SmMgIn (P-62m): theory against experiment

### Volume
| source | value | notes |
|---|---|---|
| r²SCAN | 26.37 Å³/atom | calculated |
| expt. | 26.23 Å³/atom | diffraction |